Formula & Symmetry & System & Method & Remark & Highest Γ-point phonon frequency [cm-1] & experiment \\
\hline
hexagonal InS & P-6m2, hexagonal & - & PBE+D3(BJ) & without LO-TO splitting & 289 & InS (Pnnm): highest zone-centre phonon = 317.6 cm⁻¹ (single crystal, 300 K, Raman scattering) \\
orthorhombic Ba3SnTi2O9 & Cmmm, orthorhombic & - & MACE-MPA-0+D3(BJ) (machine-learned potential) & without LO-TO splitting & 717 & - \\
monoclinic ZrSnSe4 & P2/m, monoclinic & - & LDA & without LO-TO splitting & 249 & - \\
rock-salt ScN & Fm-3m, cubic & - & r²SCAN+rVV10 & without LO-TO splitting & 314 & ScN (Fm-3m): highest zone-centre phonon = 340.7 cm⁻¹ (film, spectroscopic ellipsometry) \\
FeAl2 & I4/mmm & on the lattice of RuAl2 & GGA-PBE & without LO-TO splitting & 412 & - \\
rhombohedral CuCdC2O6 & R-3, rhombohedral & - & MACE-MPA-0 (machine-learned potential) & without LO-TO splitting & 1323 & - \\
Mg3Ag2Se4 & P-43m & - & PBE+D3(BJ) & without LO-TO splitting & 298 & - \\
trigonal CSi3 & P3m1, trigonal & - & GGA-PBE & without LO-TO splitting & 700 & - \\